Compound, Symmetry, Case, Method, Remark, Result, measured
Pb2V2O5(SeO3)2, P-1, -, HSEsol, -, ΔEf -1.62 eV atom⁻¹, -
CaC2-type C₂La, -, -, PBE+D3, -, lattice parameter a 3.912 Å; length of lattice vector c 6.542 Å, "a = 3.94, c = 6.572 Å (body-centred tetragonal)"
rock-salt AgBr, Fm-3m, -, "PET-MAD, harmonic, on a structure that the potential relaxed and DFT didn't", -, transverse optical phonon frequency at the Γ point 79.4 cm^-1, zone-centre TO phonon 79 cm⁻¹ (NaCl type)
CeCoIn₅, P4/mmm, -, BLYP, -, volume per atom 25.1 A^3/atom, volume 22.80 Å³/atom (diffraction)
Cs₂Ge₃S₈Zn, P2₁/c, -, DFT-LDA, -, lattice parameter a 7.120 Å; b-axis lattice constant 16.661 Å; length of lattice vector c 14.255 Å; β 123.33 deg, -
orthorhombic SrPbO3, Pnma, on the r2SCAN structure, LAK, -, calculated bandgap 1.11 eV, band gap 1.76 eV (optical)
spinel Co₃S₄, -, -, revPBE, -, local spin moment on Co 1.06 Bohr magnetons, -
C15 Fe₂Zr, -, -, HSEsol, -, local spin moment on Zr 0.92 Bohr magnetons; local spin moment on Fe 2.94 Bohr magnetons, "ordered moment 0.32 μB (for Zr, opposite to the moments of iron, at 4.2 K, by polarised neutron diffraction, on a single crystal), ordered moment 2.11 μB (for Fe, leaving out a diffuse negative magnetisation, at 4.2 K, by polarised neutron diffraction, on a single crystal)"
Ga₃Nb₅, I4/mcm, -, vdW-DF-cx, -, lattice parameter a 10.262 Å; length of lattice vector c 5.028 Å, "a = 10.32, c = 5.06 Å (W5Si3 type)"
grossite (Al₄CaO₇), -, -, DFT-LDA, -, lattice parameter a 12.766 Å; b-axis lattice constant 8.815 Å; length of lattice vector c 5.383 Å; β 107.30 deg, "a = 12.886, b = 8.883, c = 5.442 Å (295 K, powder X-ray diffraction, on the paper's own axes)"
MoO₅V, P4/n, -, MS2, -, calculated min. direct gap 1.62 eV, "optical gap 0.9 eV (direct allowed plot, lower of two edges, photoacoustic spectroscopy)"
ferroelectric LiNbO₃, R3c, -, GGA-PBEsol, "of the electrons alone, at long wavelengths", RI 2.33; linear birefringence 0.0397, "refractive index 2.2 (average index), size of the birefringence 0.09 (single crystal, at 589 nm)"
C16 NiZr₂, -, -, r2SCANh, -, net magnetic moment μ 0.00 μ_B/atom, -
Cr₂O₈Sr₃, R3̄m, -, r2SCAN+U, -, local spin moment on Cr 0.78 Bohr magnetons, -
D022 Ni₃V, I4/mmm, -, vdW-DF-cx, -, local spin moment on V 0.00 Bohr magnetons; local spin moment on Ni 0.00 Bohr magnetons, -
cubic N₄Si₃, -, -, HSE, -, lattice parameter a 7.711 Å, "a = 7.738 Å (γ, spinel)"
wolframite-type MnMoO₄, P2/c, -, PBE+U, -, optical permittivity ε_opt 5.70, -
Fe2P, P-62m, -, revTPSS, -, lattice parameter a 5.736 Å; length of lattice vector c 3.381 Å, "a = 5.852, c = 3.453 Å"
CrB-type BNi, -, -, vdW-DF2, -, volume per atom 8.6 A^3/atom, volume 8.02 Å³/atom (diffraction)
Ti2GaN, P63/mmc, -, r2SCAN0, -, volume per atom 12.7 A^3/atom, -
rhombohedral IKO₃, -, -, r2SCANh, -, εs 9.3, "IKO3 (P1): static permittivity 16.85 (298 K, at 2 MHz)"
PbFe12O19, P63/mmc, -, r2SCAN+U, -, volume per atom 10.9 A^3/atom, volume 10.44 Å³/atom (diffraction)
cubic perovskite KMnF3, Pm-3m, -, r2SCAN+D4, -, elastic stiffness constant C33 128 GPa; elastic stiffness constant C44 25.1 GPa; elastic stiffness constant C66 25.1 GPa, "C44 25.6 GPa (cubic, single crystal, Brillouin scattering)"
fluorite CdF₂, -, -, GGA-PBE, -, lattice parameter a 5.479 Å, "a = 5.4 Å (fluorite, 298 K)"
hauerite (MnS₂), Pa3̄, -, HSE06+D3, D3 may have made this false, volume per atom 18.0 A^3/atom, volume 18.76 Å³/atom (diffraction)
diamond cubic Si, Fd-3m, -, DFT-LDA, -, K0 96 GPa, "bulk modulus 97.9 GPa (diamond, isothermal)"
2H-S₂Sn, -, -, HSE, -, calculated bandgap 2.50 eV, "band gap 2.22 eV (CdI2 type, single crystal, 300 K, indirect, allowed transitions, optical absorption)"
FeGa₃, P4₂/mnm, -, PBE0, -, Debye temp. 450 K, "Debye temperature 382 K (single crystal, calorimetric, T^3 term of heat capacity below 3 K)"
BBi₃O₉Te, P6₃, -, HSE, -, calculated bandgap 4.11 eV, -
FeMo₂O₈Rb, P3̄m1, -, BEEF-vdW, -, ΔEf -1.94 eV atom⁻¹, -
marshite (CuI), -, -, r2SCAN0, -, εs 6.2, static permittivity 6.5
inverse Heusler CoFe₂Ga, -, -, PBE+D3, -, volume per atom 11.4 A^3/atom, CoFe2Ga (Fm-3m): volume 11.99 Å³/atom (diffraction)